Compound & Symmetry & Case & Theory & Remark & Result & observed \\
\hline
AgAuP2O4 & Pm & 1 + 1 superlattice & HSE06+D3 & - & computed band gap 1.2 eV & - \\
GeP & - & 2D slab, parallel-stacked bilayer with P directly above non-interfacial P & HLE17 & - & computed smallest direct gap 1.865 eV & - \\
Ru & - & - & N12 & - & density of states within about 0.4 eV of the Fermi level 0.857 states/eV per atom & - \\
CsKTlGaPb$_2$ & #6 & superlattice with 2/2 periodicity & r²SCAN+D3(BJ) & doubtful: it includes the strain energy of another functional's geometry & energy of formation -0.2 eV/atom & - \\
V$_5$Pt & #65 & - & LDA & doubtful: it includes the strain energy of another functional's geometry & energy of formation -0.3 eV/atom & - \\
Hf$_2$Sc$_4$CuAu & #47 & superlattice with 1/1 periodicity & HSE06 & - & density of states within about 0.4 eV of the Fermi level 0.816 states/eV per atom & - \\
CaIrPtSi2 & P4/nmm & - & r²SCAN & - & lattice constant a 4.116 Å; lattice constant c 10.03 Å; density 9.449 g/cm³; mean distance to the nearest neighbour 2.567 Å; mean distance from Si to its 4 nearest neighbours 2.420 Å & - \\
Ba$_2$CPNIBr & #8 & superlattice with 1/1 periodicity & PET-OMat-S (machine-learned potential) & - & volume 34 Å³/atom & - \\
HgCu$_2$SbSe$_4$ & #121 & - & r²SCAN & - & reflectance at 589 nm 35.43 %; refractive index at 589 nm 3.164; extinction coefficient at 589 nm 1.504; refractive index at 193 nm 1.750; extinction coefficient at 193 nm 1.831 & - \\
TiFe$_2$Al & #225 & - & r²SCAN & - & volume 12 Å³/atom & - \\
La$_2$CoNiCu$_2$Si$_4$ & #99 & superlattice with 1/1 periodicity & PBEsol & - & energy of formation -0.7 eV/atom & - \\
Na$_4$SiGeO$_6$ & #8 & superlattice with 2/2 periodicity & PBEsol & - & computed band gap 3.3 eV & - \\
rutile-type CaBr2 & P42/mnm & - & PBEsol & - & lattice constant a 6.740 Å; lattice constant c 4.329 Å; density 3.375 g/cm³; mean distance to the nearest neighbour 2.869 Å; mean distance from Br to its 3 nearest neighbours 2.874 Å & CaBr2 (Pnnm): density = 3.35 g/cm³ (298 K) \\
Ta$_4$V$_2$FeRu & #123 & superlattice with 1/1 periodicity & PBEsol & - & net moment 0.0 μB/atom & - \\
NbIn & #166 & - & vdW-DF-cx & - & density of states within about 0.4 eV of the Fermi level 0.742 states/eV per atom & - \\
CrP & P63/mmc & - & r²SCAN & - & energy of formation -0.4 eV/atom & CrP (Pnma): formation enthalpy = -124 kJ/mol (give or take 0.044, at 298 K, by chemical transport) \\